We ran HSE06 hybrid DFT on Mn2PCl (P3m1) (spins ferromagnetic) and found that its magnetic moment per atom is 1.94 Bohr magnetons per atom. We ran DFT (PBE) on Co4Pd (Cmcm, #63) and found that its magnetic moment per atom is 1.46 Bohr magnetons per atom. When HfV4S5Se5 (P3m1, #156) (under 1 GPa pressure) is calculated with vdW-DF-cx, the magnetic moment per atom is 0.18 Bohr magnetons per atom. When PtCoNi6 (R-3m, #166) is calculated with LDA (VWN), the magnetic moment per atom is 0.63 Bohr magnetons per atom. We ran DFT (PBE) on K2LiFeP2 (Ibam, #72) and found that its magnetic moment per atom is 0.00 Bohr magnetons per atom. We ran HSE06 hybrid DFT on spinel zinc thiochromite (keeping the ZnAl2S4 lattice) and found that its magnetic moment per atom is 0.86 Bohr magnetons per atom. In experiments on unstrained ZnCr2S4 (Fd-3m), the saturation moment per atom is 0.8571 μB (single crystal, in a saturating field, 1.5 K, pulsed-field magnetisation). When Mn2RhCoGe2 (P-6m2, #187) is calculated with optB88-vdW, the magnetic moment per atom is 1.01 Bohr magnetons per atom. We ran r2SCAN meta-GGA on CuNiF4 (Cmmm) and found that its magnetic moment per atom is 0.50 Bohr magnetons per atom. We ran DFT (PBE) on Ti3Ag (Pm-3m, #221) (under biaxial strain of -2% in the (001) plane) (remark: doubtful) and found that its magnetic moment per atom is 0.22 Bohr magnetons per atom. When TaVTe8 (P422) is calculated with SCAN, the magnetic moment per atom is 0.10 Bohr magnetons per atom. We ran DFT (PBE) on NiAs-type manganese selenide (P6_3/mmc, #194) (under biaxial strain of +2% in the (0001) plane) and found that its magnetic moment per atom is 0.00 Bohr magnetons per atom. We ran r2SCAN meta-GGA on BaSrV2O7 (Immm, #71) and found that its magnetic moment per atom is 0.00 Bohr magnetons per atom.